{"compound": "rock-salt lanthanum monosulfide", "space_group": "Fm-3m", "method": "PBE+D3", "shear modulus (isotropic average) [GPa]": 41.5, "Young's modulus of a randomly oriented polycrystal [GPa]": 108, "effective isotropic Poisson ratio": 0.295, "elastic tensor component C11 [GPa]": 217, "elastic tensor component C12 [GPa]": 22.6, "elastic tensor component C13 [GPa]": 22.6}
{"compound": "hcp erbium", "experiment": "shear modulus = 28.3 GPa (CRC handbook value), Young's modulus = 73.4 GPa (hcp), Poisson's ratio = 0.237 (hcp), C11 = 83.67 GPa (hcp, 300 K), C12 = 29.4 GPa (295 K, measured values compiled by Hearmon), C13 = 22.6 GPa (295 K, measured values compiled by Hearmon)", "method": "LDA", "shear modulus (isotropic average) [GPa]": 29.3, "Young's modulus of a randomly oriented polycrystal [GPa]": 73.0, "effective isotropic Poisson ratio": 0.245, "elastic tensor component C11 [GPa]": 82.1, "elastic tensor component C12 [GPa]": 22.6, "elastic tensor component C13 [GPa]": 31.2}
{"compound": "CuSiO3·H2O", "space_group": "R-3", "method": "rVV10", "shear modulus (isotropic average) [GPa]": 38.5, "Young's modulus of a randomly oriented polycrystal [GPa]": 101, "effective isotropic Poisson ratio": 0.314, "elastic tensor component C11 [GPa]": 144, "elastic tensor component C12 [GPa]": 68.2, "elastic tensor component C13 [GPa]": 58.1}
{"compound": "spinel CdCr2Se4", "space_group": "Fd-3m", "method": "B3LYP", "shear modulus (isotropic average) [GPa]": 29.7, "Young's modulus of a randomly oriented polycrystal [GPa]": 77.4, "effective isotropic Poisson ratio": 0.302, "elastic tensor component C11 [GPa]": 92.4, "elastic tensor component C12 [GPa]": 51.5, "elastic tensor component C13 [GPa]": 51.5}
{"compound": "tetragonal TlInSe2", "space_group": "I4/mcm", "experiment": "C11 = 42.11 GPa (single crystal, ultrasonic pulse-echo overlap), C12 = 12.59 GPa (single crystal, ultrasonic pulse-echo overlap), C13 = 8.93 GPa (single crystal, ultrasonic pulse-echo overlap)", "method": "HSEsol", "shear modulus (isotropic average) [GPa]": 15.6, "Young's modulus of a randomly oriented polycrystal [GPa]": 40.0, "effective isotropic Poisson ratio": 0.280, "elastic tensor component C11 [GPa]": 48.0, "elastic tensor component C12 [GPa]": 17.0, "elastic tensor component C13 [GPa]": 16.5}
{"compound": "Ca3Fe2Si3O12", "space_group": "Ia-3d", "experiment": "shear modulus = 90 GPa (andradite, garnet, single crystal, 298 K, 96 mol% andradite), C11 = 289 GPa (andradite, garnet, single crystal, 298 K, 96 mol% andradite), C12 = 92 GPa (andradite, garnet, single crystal, 298 K, 96 mol% andradite)", "method": "HSE06", "shear modulus (isotropic average) [GPa]": 87.4, "Young's modulus of a randomly oriented polycrystal [GPa]": 220, "effective isotropic Poisson ratio": 0.260, "elastic tensor component C11 [GPa]": 281, "elastic tensor component C12 [GPa]": 88.9, "elastic tensor component C13 [GPa]": 88.9}
{"compound": "Nb2AlC MAX phase", "space_group": "P63/mmc", "experiment": "shear modulus = 117 GPa (polycrystal, ultrasonic speeds of sound), Young's modulus = 286 GPa (polycrystal, ultrasonic speeds of sound), Poisson's ratio = 0.21", "method": "r2SCAN+D3", "shear modulus (isotropic average) [GPa]": 124, "Young's modulus of a randomly oriented polycrystal [GPa]": 305, "effective isotropic Poisson ratio": 0.234, "elastic tensor component C11 [GPa]": 336, "elastic tensor component C12 [GPa]": 111, "elastic tensor component C13 [GPa]": 127}
{"compound": "corundum-type chromia", "experiment": "shear modulus = 129 GPa, Young's modulus = 314 GPa (experimental value quoted through Pina et al.), Poisson's ratio = 0.266 (isotropic average of measured elastic constants), C11 = 374 GPa (single crystal), C12 = 148 GPa (single crystal), C13 = 175 GPa (single crystal)", "method": "r2SCAN+rVV10", "shear modulus (isotropic average) [GPa]": 118, "Young's modulus of a randomly oriented polycrystal [GPa]": 304, "effective isotropic Poisson ratio": 0.289, "elastic tensor component C11 [GPa]": 370, "elastic tensor component C12 [GPa]": 157, "elastic tensor component C13 [GPa]": 186}